First-principles data

Q: What does r²SCAN+U give for nickel(II) niobate (P-31m, trigonal)?
A: The E_f is -2.53 eV atom⁻¹.

Q: What does r²SCAN+rVV10 give for KCuS (Pnma)?
A: The E_f is -0.82 eV atom⁻¹.

Task: estimate the DFT-r2SCAN result for Ba₃Sb₄O₁₃ (R3m, rhombohedral).
Answer: E_f -2.02 eV atom⁻¹

Task: estimate the DFT-r2SCAN result for NaSbSeS (Cc, monoclinic).
Answer: E_f -0.76 eV atom⁻¹

Task: estimate the r²SCAN+U result for ZnMnSi2O6 (C2/c).
Answer: E_f -2.63 eV atom⁻¹

Q: What does r²SCAN+rVV10 give for Bi₂B₂O₃Te₃ (P-1, triclinic)?
A: The E_f is -1.40 eV atom⁻¹.

Task: estimate the DFT-r2SCAN result for MgMnGa (P2₁/m, monoclinic).
Answer: E_f -0.16 eV atom⁻¹

Task: estimate the DFT-r2SCAN result for MgSc2O4 (Cmcm).
Answer: E_f -3.47 eV atom⁻¹

Task: estimate the r²SCAN+rVV10 result for BaTe₂O₆ (Cmcm, orthorhombic).
Answer: E_f -1.75 eV atom⁻¹

Task: estimate the DFT-r2SCAN result for CaMn₂ (P6₃/mmc, hexagonal).
Answer: E_f 0.08 eV atom⁻¹

Task: estimate the DFT-r2SCAN result for LaLuAl2O6 (Pmn21).
Answer: E_f -3.57 eV atom⁻¹

Q: What does DFT-r2SCAN give for La₂CTe (R-3m, rhombohedral)?
A: The E_f is -0.98 eV atom⁻¹.

Q: What does HSEsol give for Rb₂CuInCl₆ (Cc, monoclinic) (no spin)?
A: The E_f is -1.51 eV atom⁻¹.

Q: What does HSEsol give for AgZn₂InTe₄ (I-42m, tetragonal)?
A: The E_f is -0.47 eV atom⁻¹.

Q: What does DFT-r2SCAN give for Cs₂NiP₂ (Cmcm, orthorhombic)?
A: The E_f is -0.59 eV atom⁻¹.

Q: What does DFT-r2SCAN give for Ti₃VO₈ (Cmmm, orthorhombic)?
A: The E_f is -3.12 eV atom⁻¹.

Task: estimate the DFT-r2SCAN result for CaBe₂Sb₂ (P-3m1, trigonal).
Answer: E_f -0.40 eV atom⁻¹

Q: What does r²SCAN+U give for Mn₂O(CO₃) (Cc, monoclinic)?
A: The E_f is -1.78 eV atom⁻¹.

Task: estimate the r²SCAN+rVV10 result for HgPtF₆ (R-3, rhombohedral).
Answer: E_f -1.61 eV atom⁻¹

In the lab, NaBrO3 (P213) shows a formation enthalpy of -0.6925 eV/atom (298.15 K, National Bureau of Standards evaluation of thermochemical measurements).
Task: estimate the DFT-r2SCAN result for sodium bromate (P2₁3, cubic).
Answer: E_f -0.61 eV atom⁻¹

Q: What does DFT-r2SCAN give for Hf₂CN (I4₁/amd, tetragonal)?
A: The E_f is -1.57 eV atom⁻¹.

Q: What does rev-vdW-DF2 give for Cs2Se (P4/mmm)?
A: The E_f is -1.05 eV atom⁻¹.

Task: estimate the DFT-HSE06 result for Na₂HgSnTe₄ (I-42m, tetragonal).
Answer: E_f -0.54 eV atom⁻¹

Task: estimate the DFT-r2SCAN result for ZnZrNb₂N₄ (Pnnm, orthorhombic).
Answer: E_f -1.24 eV atom⁻¹